Computed values

Crystal; Symmetry; Theory; Volume [Å³ per atom]; expt.
kesterite BeCu₂S₄Sn; -; r²SCAN; 18.4; -
B₄ScV; P6/mmm; r²SCAN; 8.8; -
B₄MgTa; P6/mmm; GGA-PBEsol; 9.3; -
GeIn₂Mn₂; P3̄m1; r²SCAN; 19.4; -
half-Heusler PtSnZr; -; HSEsol; 20.9; -
CsCl-type CaHg; Pm-3m; r²SCAN; 26.4; -
Al₂SZr₄; C2/m; r2SCAN+rVV10; 19.9; -
gadolinium aluminate perovskite; -; r²SCAN; 10.3; volume = 10.38 Å³/atom (295 K, diffraction)
ordered CdTe₀.₂S₀.₈; I4̄m2; r2SCAN+rVV10; 26.8; -
B2 ruthenium aluminide; Pm3̄m; r²SCAN; 13.3; volume = 13.39 Å³/atom (diffraction)
Na₃S₈Sn₄; C2/m; r2SCAN+rVV10; 22.3; -
As₂MgSn; P4̄m2; r2SCAN+rVV10; 27.2; -
BaNiO₃ (barium nickelate); Pm3̄m; r²SCAN; 12.0; BaNiO3 (P63mc): volume = 13.20 Å³/atom (diffraction)
Li₄Mn₃O₁₆V₃W₂; Cm; r2SCAN+U; 10.8; -
TaMn3Ni12; Im-3m; r²SCAN; 11.4; -
Fe3Pt4Ga; Pmmm; r²SCAN; 14.1; -
Mn₃MoO₆; R3̄; r2SCAN+U; 11.8; -
Bi₂In₄O₉; Pbam; r²SCAN; 15.5; -
BaSr3O4; Pm-3m; PBE0; 18.2; -
MoF3; R-3c; r2SCAN+U; 14.2; volume = 14.10 Å³/atom (diffraction)
CaOsO3; Pnma; r²SCAN; 11.5; -
Ca₂Hf₃O₈; C2/m; r2SCAN0; 14.0; -
In₈Sn; I4/mmm; r²SCAN; 26.4; -
Ba3CoNb2O9; P-3m1; r²SCAN; 13.7; -